In the lab, Sr2YNbO6 (P21/c) shows a band gap of 3.9 eV (powder, diffuse reflectance).
Q: What does HSE06 give for strontium yttrium niobate in #225?
A: The computed lowest direct bandgap is 4.53 eV.

Q: What does HSE06 give for CdInBr3 in Cmcm?
A: The computed electronic band gap is 3.18 eV.

Q: What does r²SCAN+U give for AlCrF5 in #15?
A: The max. atomic moment is 3.10 μ_B and the μ_0M is 0.55 T.

Task: estimate the r²SCAN+U result for Na4Ni5O10 in #12.
Answer: formation energy per atom -1.27 eV atom⁻¹

Task: estimate the r2SCAN result for LiCuMgF6 in #163.
Answer: density 3.86 g/cm³ and cohesive energy (E_coh) 4.09 eV atom⁻¹

Task: estimate the r²SCAN+rVV10 result for Cs2MnFeCl6 in #164.
Answer: computed electronic band gap 0.96 eV

Q: What does r²SCAN+rVV10 give for P8Cl in #12?
A: The V/N is 21.0 Å^3/atom.

Q: What does r²SCAN+rVV10 give for CsGaTe2 in #15?
A: The bulk elastic modulus is 14 GPa.

Q: What does r²SCAN+rVV10 give for ordered SrHfTe2.5Se0.5 in #26?
A: The net magnetic moment μ is 0.00 μ_B/atom.

Task: estimate the r2SCAN result for RbCuF4 in I4/mcm.
Answer: maximum altermagnetic spin splitting 0.05 eV, average altermagnetic spin splitting 0.004 eV and energy gain of the most stable altermagnetic configuration over the lowest non-altermagnetic one 5.6 meV per magnetic atom

Task: estimate the r2SCAN result for ScW2Re2B5 in #63.
Answer: formation energy per atom -0.42 eV atom⁻¹

Task: estimate the r2SCAN result for Cs5(O2)2(OH)3·H2O in #1.
Answer: formation energy per atom -1.19 eV atom⁻¹